First-principles data

Compound	Space group	Case	Functional	Atomic volume [Å³/atom]	observed
Sr2Ni3O8	C2/m	-	DFT-HSE06	12.0	-
Mg5Zn3	Cmmm	-	DFT-r2SCAN	18.5	-
PuRh3	Pm-3m	biaxial ε∥ = +3.6%, (111) plane	DFT (LDA)	15.4	unstrained PuRh3 (Pm-3m): volume = 16.11 Å³/atom (diffraction)
V6CrGe	Pm-3	ε_[001] = +2.4%, uniaxial	DFT-r2SCAN	13.2	-